First-principles data

Q: What does GGA-PBE give for rhombohedral BST 50/50 in R3m?
A: The volume per atom is 12.8 Å3/atom.

Task: estimate the GGA-PBE result for ZrCrN2 in P-6m2 (remark: doubtful).
Answer: volume per atom 10.6 Å3/atom

Q: What does HSE06@PBE give for monoclinic InAlB₂N₄ in Pm (under biaxial strain of +1% in the (010) plane)?
A: The computed band gap E_g is 1.92 eV.

Q: What does Tersoff (force field) give for orthorhombic SiGe in Pmma (-1.6% uniaxial deformation along [001]) (remark: without LO-TO splitting)?
A: The highest Γ-point phonon frequency is 516 cm⁻¹.
Experiment gives Si0.5Ge0.5 (diamond-type random alloy, Fd-3m) a highest zone-centre phonon of 490 cm⁻¹ (film, 300 K, Raman scattering).